First-principles data

Crystal  Symmetry  Case  Theory  Remark  Result  measured
c-Zr3N4  I-43d  +1% biaxial strain in the (110) plane, other dimensions held  AM05  -  energy difference ΔE with respect to the unstrained lattice 3.503 meV per atom; average in-plane normal stress (+ tensile, − compressive) 5.328 GPa  -
NaLiSrBr4  Cm  at 1 GPa  DFT-r2SCAN  -  lowest ω_opt(Γ) (< 0 if imaginary) 27.04 1/cm  -
wurtzite gallium phosphide  P63mc, No. 186  under uniaxial strain of +1.6% in the [11-20] direction, other dimensions fixed  MS1  -  theoretical lowest direct bandgap 1.669 eV  GaP (P63mc): band gap = 2.19 eV (nanostructure, film, 10 K, photoluminescence excitation)
orthorhombic Sc3GaO  Pmmm, No. 47  -  DFT-PBEsol  without LO-TO splitting  highest phonon wavenumber at q = 0 (without LO–TO splitting) 530 1/cm  -
orthorhombic TaNbMo2P4  Amm2, No. 38  -  DFT-HSE06  -  theoretical Eg 0.00 eV  -
trigonal ordered In0.5Ga0.5P  P3m1, No. 156  -  DFT-PBEsol  -  average volume per atom 22.6 A^3/atom  -
hexagonal VCrIr3Mn3  P-6m2, No. 187  -  DFT-HSE06  doubtful: a missing or small moment may come from starting with too little spin, or none; without LO-TO splitting  highest phonon wavenumber at q = 0 (without LO–TO splitting) 269 1/cm  -
trigonal SnGe5Se5Te  P3m1, No. 156  -  DFT-HSE06  -  theoretical Eg 0.60 eV  -
tetragonal Ti2Cu  I4/mmm, No. 139  -  DFT (LDA)  -  average volume per atom 14.3 A^3/atom  -
GaTaO4  C2/m  -  DFT-HSE06  -  theoretical Eg 5.78 eV  GaTaO4 (P2/c): band gap = 4.61 eV (powder, diffuse reflectance)
tetragonal CaCd3Zn  I4mm, No. 107  -  SevenNet-0 (machine-learned potential)  -  elastic stiffness c44 12.54 GPa; Poisson's ratio νH in the Hill approximation 0.412  -
AlB4P5  R3m  -  PET-OMat-S (machine-learned potential)  without LO-TO splitting  highest phonon wavenumber at q = 0 (without LO–TO splitting) 780 1/cm  -
hexagonal SrMg2Ag3  P6/mmm, No. 191  -  MACE-MPA-0 (machine-learned potential)  -  E_f -0.23 eV atom⁻¹  -
tetragonal Y2PdAg  P4/mmm, No. 123  -  PET-OMAD-S (machine-learned potential)  -  average volume per atom 21.8 A^3/atom  -
orthorhombic ScTi2B4  Immm, No. 71  -  r²SCAN+rVV10+SOC  -  E_f -0.89 eV atom⁻¹  -
Mg2HgZnTe3S  Cm  -  DFT-PBEsol  doubtful  total (electronic + ionic) dielectric constant 11.7  -